First-principles data

At the r2SCAN+rVV10 level, Ca3Cd2O5 (R-3m) shows an energy of formation of -2.50 eV/atom.
At the DFT-HSE06 level, TlGaCl6 (P-1) shows a calculated least direct gap of 1.63 eV and a calculated band gap with spin-orbit coupling of 1.64 eV.
According to DFT-r2SCAN, LaCuO3 (Im-3) has a volume of 11.4 Å³/atom. In experiments on LaCuO3 (P4/mmm), the volume is 11.59 Å³/atom (diffraction).
According to DFT-r2SCAN, LaNi8P24 (Pm-3) has a density of 4.62 g/cm³, an energy above competing phases of 63 meV/atom, a cohesive energy of 4.09 eV/atom and a states at Fermi level of 0.43 per eV per atom.
At the r2SCAN with spin-orbit coupling level, BiSc2SbO8 (Imm2) shows a spin splitting at the valence edge in r2SCAN of 0.000 meV, a linear coefficient of the valence edge's spin splitting in r2SCAN of 0.00 eV Å, a share of Rashba's pattern in the valence edge's spins in r2SCAN of 0.00 %, a spin splitting at the conduction edge in r2SCAN of 4 meV and a linear coefficient of the conduction edge's spin splitting in r2SCAN of 0.22 eV Å.
According to BEEF-vdW, on RPBE's structures, a NbN(10-11) slab (P-62m) (slab: large) has an adsorption energy of H by BEEF-vdW of -0.72 eV, an adsorption energy of N by BEEF-vdW of -0.90 eV and an adsorption energy of H less that of N by BEEF-vdW of 0.18 eV.
According to DFT-r2SCAN, Ta21Se4S3 (C2/m) has a density of 13.82 g/cm³, an energy above competing phases of 64 meV/atom, a cohesive energy of 7.05 eV/atom and a states at Fermi level of 0.61 per eV per atom.
At the the study of doping limits (r2SCAN, against HSE06's band edges) level, 3R-AgInO2 shows a p-type doping limit above the valence-band top of -0.38 eV and a n-type doping limit below the conduction-band bottom of -0.86 eV.
At the DFT-HSE06 level, Hf7SnV8W4O48 (P1) shows a calculated least direct gap of 4.74 eV.
According to DFT-r2SCAN, LuSc2WRu4 (P4/mmm) has a net moment of 0.00 μB/atom.
At the r2SCAN+rVV10 level, LiInOF2 (Pnma) shows a net moment of 0.00 μB/atom.
According to r2SCAN+rVV10, V2Mo3O12 (P21/c) has a shear modulus of 29 GPa and a Young's modulus of 59 GPa.
At the r2SCAN+rVV10 level, SrAg2Si2 (I4/mmm) shows an energy of formation of -0.32 eV/atom.
At the DFT-r2SCAN level, HoAuO2 (P63/mmc) shows a volume of 16.2 Å³/atom.
At the DFT-HSE06 level, GaAsS4 (I-4) shows a calculated band gap of 2.73 eV.
At the DFT-r2SCAN level, ZrCu4Al (F-43m) shows a volume of 13.8 Å³/atom.